Simulation summary

| Crystal | Space group | System | Functional | Average volume per atom [Å³ per atom] | experimental value |
|---|---|---|---|---|---|
| Pb4SnSe5 | I4/mmm | -2% biaxial strain in the (001) plane | GFN1-xTB (tight binding) | 24.2 | - |
| willemite-II trisilicon tetranitride | - | +1% biaxial strain in the (001) plane | GFN1-xTB (tight binding) | 10.5 | unstrained Si3N4 (P63/m): volume 10.40 Å³/atom (295 K, diffraction) |
| CdZn5S5Se | P3m1 | -1.6% biaxial strain in the (10-10) plane | Stillinger-Weber (force field) | 20.8 | - |
| zinc-blende GaN | F-43m | - | DFT (PBEsol) | 11.4 | GaN (P63mc): volume 11.52 Å³/atom (diffraction) |
| PrCuMnBi2 | P4/nmm | - | DFT (PBE) | 24.7 | - |
| diamond-structure elemental silicon | - | at 1.5 GPa | DFT (PBE) | 20.0 | Si (Fd-3m) at ambient pressure: volume 20.02 Å³/atom (diffraction) |
| BiTaS2 | R-3m | - | DFT (PBE) | 20.5 | - |
| Sc4GaAl2N7 | R3m | - | DFT (PBE) | 10.4 | - |
| Mg7Li | P-6m2 | -0.5% biaxial strain in the (0001) plane | PET-MAD-S 1.6 (machine-learned potential) | 22.0 | - |
| Co4InPb4 | Fmmm | - | DFT (PBE) | 19.2 | - |
| h-scandium(III) nitride | - | - | DFT (PBEsol) | 13.2 | ScN (Fm-3m): volume 10.94 Å³/atom (diffraction) |
| Sn11VO24 | Pmm2 | - | CHGNet 0.3.0 (machine-learned potential) | 12.2 | - |
| NaMgAs | P6_3/mmc | - | DFT (PBE) | 23.2 | NaMgAs (P4/nmm): volume 23.26 Å³/atom (diffraction) |
| MnFeCoNi5 | Pmm2 | -0.5% biaxial strain in the (001) plane | DFT (PBEsol) | 10.7 | - |
| CrFeGa2 | P4/mmm | +2.4% uniaxial strain along [110] | MACE-MPA-0 (machine-learned potential) | 13.7 | - |
| CoNiAl2 | P4/mmm | - | DFT (r2SCAN) | 11.5 | - |